Simulation summary

Compound, Symmetry, System, Method, Remark, Result, measured
TiNb4TaC6, P1, "P substituting for C (next to 3 Nb, 1 Ta and 2 Ti), 1 in 18", PBEsol, -, density of states within about 0.4 eV of the Fermi level 0.341 states/eV per atom, -
Ga₃Al₂BAs₆, "P3m1, no. 156", "Ge-for-Al substitution (GeAl) (site 1 of 2), 1/6 substitution", HSE06, doubtful: it includes the strain energy of another functional's geometry, substitution energy 2.11 eV, -
LaYO₃, "P6/mmm, no. 191", "S-for-O substitution (SO), 1/18 substitution", r2SCAN0, -, theoretical widest gap near the Fermi level 3.997 eV; theoretical gap between filled and empty levels 3.997 eV, -
Ba₂Sr₄N₃H₃, "C2/m, no. 12", -, PET-OMAD-S (machine-learned potential), -, transverse speed of sound in a polycrystal 2.022 km/s; elastic Debye temperature 245.7 K, -
SrEuMg2Bi4, Cmcm, -, MACE-MPA-0 (machine-learned potential), -, shear modulus (Hill average) 20.77 GPa; Young's modulus (Hill average) 51.22 GPa; highest zone-centre vibration of the computed cell 236.9 cm⁻¹; energy of mixing from EuMgBi2 and SrMgBi2 in the I4/mmm structure 3.232 meV/atom; Poisson's ratio (Hill average) 0.233; longitudinal speed of sound in a polycrystal 2.855 km/s, -
Ru6GaGe, P-6m2, -, PET-OMAD-S (machine-learned potential), -, volume 13.5 Å³/atom, -
LiUN₂, "I4₁/amd, no. 141", "Y-for-U substitution (YU), 25% Y doping", PBEsol, -, density of states within about 0.4 eV of the Fermi level 0.775 states/eV per atom; spin polarisation near the Fermi level 26.23 %; net spin moment of the cell 0.949 μB; largest spin moment on one atom 0.280 μB, -
BaSr₂S₃, "P3̄m1, no. 164", "neutral Ba on the Sr site (BaSr), 24-atom supercell", evGW@r2SCAN, -, theoretical widest gap near the Fermi level 4.032 eV; theoretical gap between filled and empty levels 4.032 eV, -
TaCo₂Al, "Fm3̄m, no. 225", "Ni-for-Co substitution (NiCo), 1/16 substitution", HSE06, -, density of states within about 0.4 eV of the Fermi level 0.143 states/eV per atom; spin polarisation near the Fermi level 70.09 %; net spin moment of the cell 17 μB; largest spin moment on one atom 1.480 μB, -
ScInCrF₆, "C2, no. 5", "(100) face, 8.7 Å slab", r2SCAN+rVV10, -, electron affinity 2.99 eV, -
GaSeS, "P1, no. 1", "neutral Se-site vacancy (VSe) (2-fold site), 36-atom supercell", DSH, -, theoretical widest gap near the Fermi level 1.910 eV; theoretical gap between filled and empty levels 1.910 eV, -
Li₂NiO₃, "C2/m, no. 12", "Co-for-Ni substitution (CoNi), 1/12 substitution", r2SCAN, -, net spin moment of the cell 1 μB; largest spin moment on one atom 0.822 μB, -
SrS₂, "C2/c, no. 15", "Cl-for-S substitution (ClS), 1/16 substitution", r2SCAN, doubtful, theoretical widest gap near the Fermi level 0.623 eV, "SrS2 (C2/c): band gap = 2.47 eV (nanostructure, diffuse reflectance)"
Sr5Au2Sn5, C2/m, "neutral Sr vacancy (next to 1 Au, 8 Sn and 5 Sr), 36-atom cell, from the pure elements", r2SCAN, -, defect formation energy 2.29 eV, -
MnFe₃Ni, "R3m, no. 160", "(112̄0) face, 8.5 Å slab", PBEsol, doubtful, work function 4.23 eV, -
BaLaAgS₃, "P2₁/m, no. 11", "(010) face, 6.4 Å slab", r2SCAN+D4+SOC, doubtful: it includes the strain energy of another functional's geometry, surface energy 0.91 J/m2, -
Pt11In5, P2/m, "neutral Pt-on-In antisite (next to 12 Pt), 32-atom cell, Pt-rich", GAM, doubtful: it includes the strain energy of another functional's geometry, defect formation energy 0.51 eV, -
ZrRh, "Cmcm, no. 63", -, r2SCAN+rVV10, -, volume 17.9 Å³/atom, ZrRh (Pm-3m): volume = 17.24 Å³/atom (diffraction)
CsK₂OsO₄, "I4̄m2, no. 119", "(100) face, 16.0 Å slab", PBEsol, -, theoretical band gap 0.00 eV, -
Hf4C2SiGe, P-6m2, "neutral Si vacancy, 32-atom cell", PBEsol, -, density of states within about 0.4 eV of the Fermi level 0.382 states/eV per atom, -
SrN6, Fddd, "O substituting for N (3-fold site), 1 in 36", MACE-MPA-0 (machine-learned potential), -, substitution energy -1.07 eV, -
Hf₂Ti₃N₄, "P3̄m1, no. 164", "O-for-N substitution (ON) (site 2 of 2), 1/16 substitution", HSE06, -, substitution energy -1.45 eV, -
Li₂CaAg₂P₂, "R3̄m, no. 166", "(112̄0) face, 10.6 Å slab", AM05, doubtful: it includes the strain energy of another functional's geometry, surface energy 0.98 J/m2, -
ZrCuGa, Pnma, -, PBEsol, -, lowest optical phonon at the zone centre (negative if imaginary) 78.08 cm⁻¹, -